Task: estimate the BLYP result for a neutral Ba vacancy in Ba2SrWO6 (R-3) (30-atom cell).
Answer: net spin moment of the cell 1.993 μB and largest spin moment on one atom 0.549 μB

Task: estimate the PBE result for rock-salt SnTe (Fm-3m).
Answer: lattice constant a 6.407 Å, density 6.220 g/cm³, mean distance to the nearest neighbour 3.204 Å and mean distance from Te to its 6 nearest neighbours 3.204 Å
In the lab, it shows a = 6.327 Å (NaCl type, tin-saturated) and a density of 6.45 g/cm³ (298 K).

Task: estimate the HSE06 result for the (010) surface plane of orthorhombic V2O5 (Pmmn, #59) (thickness t = 17.5 Å).
Answer: calculated smallest direct gap 2.877 eV
Experiment gives bulk V2O5 (Pmmn) a smallest direct gap of 2.3 eV (powder, diffuse reflectance).

Task: estimate the BLYP result for CsCl-type AlRu.
Answer: density of states within about 0.2 eV of the Fermi level 0.766 states/eV per atom and mean Fermi velocity 5.691 10⁵ m/s

Task: estimate the PBE result for a neutral missing N atom (V_N) in anti-rutile Ti2N (N-rich environment, 24 atoms per supercell).
Answer: defect formation energy 4.3 eV

Q: What does PBEsol give for a neutral missing Ta atom (V_Ta) (site 1 of 2) in MgHfTa2O8 (P2, #3) (24-atom supercell, elemental reference states) (remark: doubtful: it includes the strain energy of another functional's geometry)?
A: The defect formation energy is 18.1 eV.

Task: estimate the PBEsol result for hcp Ag (P63/mmc, #194).
Answer: volume 17 Å³ per atom
Experiment gives Ag (P63/mmc) a volume of 17.81 Å³/atom (diffraction).

Task: estimate the PBEsol result for the (110) surface plane of TiTaRuCo (P4mm, #99) (thickness t = 8.6 Å).
Answer: work function 4.5 eV

Task: estimate the PET-OMat-S (machine-learned potential) result for LuOs2 (P63/mmc, #194).
Answer: energy of formation -0.4 eV per atom

Q: What does AM05 give for dhcp Al?
A: The density of states within about 0.4 eV of the Fermi level is 0.414 states/eV per atom.

Task: estimate the PBE result for a Zn atom occupying an Al lattice site (Zn_Al) in Ti2AlN MAX phase (doped with 25% zinc).
Answer: density of states within about 0.4 eV of the Fermi level 0.450 states/eV per atom

Q: What does PBE give for a film, in (110) orientation, of GaAlN2 (parent-cubic {100} orientation, with a thickness of about 10 Å)?
A: The ionization potential is 4.4 eV.